According to HSE06, cubic NaBaGeTaO6 (#216) has a calculated band gap of 5.2 eV. According to r2SCAN+U, hexagonal MnFeIn2O6 (#187) has a volume of 12 Å³/atom. According to r2SCAN+rVV10, AuVSe3 (P-3m1) has a volume of 21 Å³/atom. At the r2SCAN level, CrCo3P2 (P21/m) shows a largest atomic moment of 2.77 μB, a magnetisation of 0.00 T, a size of the spin polarisation at Fermi level of 0.00 % and a lead of parallel spins over the best other order of -38 meV per magnetic atom. According to HSE06, CaScCCl (P63mc) has a calculated least direct gap of 2.32 eV. At the r2SCAN level, Ba3Y2P4 (R-3) (remark: the magnetic order is undecided) shows a magnetic moment of 0.0 μB/atom. According to HSE06, trigonal MgBe2P2 (#164) has a calculated least direct gap of 3.51 eV. At the r2SCAN+U+rVV10 level, MoBr3 (Fddd) shows a density of 4.80 g/cm³. As measured, MoBr3 (hexagonal, P63/mcm) has a density of 4.89 g/cm³ (298 K). According to r2SCAN, the (10-11) surface of Ti3Mn2Si3 (P63/mcm) has a surface energy of 2.2 J/m2. According to r2SCAN, tetragonal BaBe5P4 (#82) has a formation energy of -0.6 eV/atom. At the r2SCAN+rVV10 level, a (2-1-16)-oriented surface of rhombohedral HgReCl6 (#148) shows a surface energy of 0.3 J/m2. According to r2SCAN+rVV10, orthorhombic NbVO4F2 (#33) has a density of 4.01 g/cm³, an energy above competing phases of 24 meV/atom and a cohesive energy of 5.99 eV/atom. At the r2SCAN+rVV10 level, hexagonal Al2HfSe5 (#186) shows a magnetic moment of 0.0 μB/atom. At the PBEsol level, orthorhombic LiNbFe2P2 (#51) shows a volume of 13 Å³/atom. According to r2SCAN+U, orthorhombic Cs5Fe3O6 (#19) has a calculated least direct gap of 2.58 eV. According to r2SCAN, tetragonal SrScO (#129) has a formation energy of -2.1 eV/atom. At the r2SCAN+rVV10 level, monoclinic SbSe2 (#12) shows a volume of 28 Å³/atom. At the r2SCAN level, orthorhombic MnRuAs (#62) shows a volume of 15 Å³/atom. Experimentally, MnRuAs (P-62m) has a volume of 14.76 Å³/atom (diffraction). At the r2SCAN level, rhombohedral Bi2CrMoO6 (#146) shows a volume of 13 Å³/atom. At the r2SCAN level, Mn4IrPd3 (I4mm) shows a formation energy of -0.4 eV/atom. At the r2SCAN+rVV10 level, cubic Mg2CuSn (#216) shows a density of 5.07 g/cm³, an energy above competing phases of 295 meV/atom, a cohesive energy of 2.72 eV/atom and a states at Fermi level of 0.39 per eV per atom. According to r2SCAN, Mn3B (I-4) has a density of 7.14 g/cm³, an energy above competing phases of 88 meV/atom, a cohesive energy of 4.12 eV/atom and a states at Fermi level of 0.46 per eV per atom. At the r2SCAN level, monoclinic La5Ni2As (#14) shows a magnetic moment of 0.0 μB/atom. According to r2SCAN, hexagonal BeMoN2 (#186) has a volume of 9 Å³/atom.